Simulation summary

crystal & space group & case & theory & remark & result & observed \\
\hline
CoPt & #51 & - & DFT-LDA & - & total magnetic moment per atom 1.09 Bohr magnetons per atom & CoPt (tetragonal, P4/mmm): saturation moment per atom = 1.18 μB (low temperature) \\
RhCo$_{3}$Pt$_{2}$ & #10 & - & BLYP+SOC & - & total magnetic moment per atom 1.07 Bohr magnetons per atom & - \\
PtCuAl & Imm2 & - & DFT (PBEsol) & - & B$_{0}$ 188 GPa & - \\
ZrCdAg$_{2}$ & #119 & - & DFT (PBEsol) & - & D(E) averaged from about 0.2 eV below to about 0.2 eV above E$_{F}$ 0.408 states/eV per atom; avg. Fermi velocity v$_{F}$ 4.920 10⁵ m/s; Hill shear modulus 32.82 GPa; VRH-averaged elastic modulus E 90.00 GPa; direction-averaged Drude plasma frequency 3.889 eV; product of resistivity and electron mean free path, averaged over directions 17.42 10⁻¹⁶ Ω m² & - \\
YGa$_{3}$N$_{4}$ & #25 & - & DFT (r2SCAN) & - & lowest zone-center optical phonon frequency (negative if imaginary) 113.3 1/cm; one-third of the trace of the high-frequency dielectric tensor 6.121; n$_{avg}$ (long-wavelength limit, mean over directions) 2.474 & - \\
monoclinic nickel tungsten oxide & - & ε$_{biax}$ = +0.75% in the (010) plane & hybrid DFT (HSE06) & not the ground state & lowest zone-center optical phonon frequency (negative if imaginary) 93.52 1/cm & - \\
SrHg$_{2}$Sn$_{2}$ & #139 & - & LAK & doubtful: it includes the strain energy of another functional's geometry & formation energy per atom 0.02 eV/atom & - \\
Ti$_{2}$FeH$_{2}$ & #139 & - & DFT (PBEsol) & - & lowest zone-center optical phonon frequency (negative if imaginary) 191.7 1/cm & - \\
MgPb7SSe7 & P3m1 & - & DFT (r2SCAN) & - & hole effective mass m$_{h}$* harmonically averaged over directions 0.275 m₀ & - \\
AgTi$_{2}$ZrN & P4/mmm & - & MGGAC & - & calculated E$_{gap}$ 0.00 eV & - \\
SrPtSn2Si & I4mm & - & HSE12s & - & D(E) averaged from about 0.2 eV below to about 0.2 eV above E$_{F}$ 0.222 states/eV per atom & - \\
CsGaTe$_{2}$ & #5 & - & SOGGA & - & formation energy per atom -0.63 eV/atom & - \\
MgZrZn & #129 & ε$_{biax}$ = +3.6% in the (001) plane & SCAN & - & D(E) averaged from about 0.2 eV below to about 0.2 eV above E$_{F}$ 0.657 states/eV per atom & - \\
Zn$_{6}$SeTe$_{5}$ & #25 & - & DFT (r2SCAN) & - & average volume per atom 27.5 Å³/atom & - \\
Nb$_{4}$Mo$_{3}$Ru & #47 & - & DFT (r2SCAN) & - & lowest zone-center optical phonon frequency (negative if imaginary) 99.58 1/cm & - \\
InGaSTe$_{2}$ & #9 & ε$_{biax}$ = -1.5% in the (001) plane & DFT (r2SCAN) & without LO-TO splitting & highest-frequency Γ mode without LO–TO splitting 372 1/cm & - \\
Ga$_{2}$Al$_{2}$As$_{3}$Sb & #38 & - & PBEsol+D3(BJ) & doubtful: it includes the strain energy of another functional's geometry & formation energy per atom -0.21 eV/atom & - \\
SrSiN$_{2}$ & #64 & - & DFT (r2SCAN) & - & formation energy per atom -1.39 eV/atom & - \\
CsLiSe & #187 & - & DFT (PBEsol) & - & n$_{avg}$ (long-wavelength limit, mean over directions) 2.071; optical birefringence (extraordinary minus ordinary) 0.126 & - \\
InSbGeTe$_{4}$ & #160 & ε$_{biax}$ = +1% in the (0001) plane & rVV10 & without LO-TO splitting & highest-frequency Γ mode without LO–TO splitting 153 1/cm & - \\
FeB (iron monoboride) & #63 & - & r2SCAN+rVV10 & - & average volume per atom 8.0 Å³/atom & FeB (Pnma): volume = 8.23 Å³/atom (300 K, diffraction) \\
ZnHg$_{3}$S$_{4}$ & #160 & - & DFT-LDA & - & B$_{0}$ 68 GPa & - \\
orthorhombic PtSi & Pnma & +3% biaxial strain in the (100) plane & DFT-LDA & - & D(E) averaged from about 0.2 eV below to about 0.2 eV above E$_{F}$ 0.257 states/eV per atom; ΔE vs. the undeformed cell 24.83 meV/atom; average of the two in-plane principal stresses (tension taken as positive) 8.488 GPa & - \\
Ba$_{3}$GaO$_{5}$ & #140 & - & SCAN+rVV10 & - & formation energy per atom -2.62 eV/atom & - \\
Ag$_{2}$SiTeO$_{6}$ & #146 & - & SevenNet-0 (machine-learned potential) & - & lowest zone-center optical phonon frequency (negative if imaginary) 70.44 1/cm & - \\
NaMoCl$_{6}$ & #148 & - & v2-sregTM & - & total magnetic moment per atom 0.12 Bohr magnetons per atom & - \\
Sc2Ru4ZnGa & P4/mmm & - & DFT (PBEsol) & - & average volume per atom 14.5 Å³/atom & - \\
CoZnI$_{3}$Br & #1 & - & r2SCAN+D3(BJ) & - & total magnetic moment per atom 0.50 Bohr magnetons per atom & - \\
KClF2 & C2/m & - & DFT (r2SCAN) & - & Hill shear modulus 5.23 GPa; VRH-averaged elastic modulus E 14.08 GPa; isotropic Poisson ratio (VRH) 0.347; v$_{L}$ (polycrystal) 3.179 km/s; polycrystalline shear wave velocity 1.539 km/s & - \\
Ca3Pt4Zn & I4/mmm & - & optPBE-vdW & - & average volume per atom 19.5 Å³/atom & - \\
CrP (chromium(III) phosphide) & #63 & - & hybrid DFT (HSE06) & - & average volume per atom 11.3 Å³/atom & CrP (Pnma): volume = 12.47 Å³/atom (diffraction) \\
La2Ir2Zn & Immm & - & hybrid DFT (HSE06) & - & D(E) averaged from about 0.2 eV below to about 0.2 eV above E$_{F}$ 0.517 states/eV per atom & - \\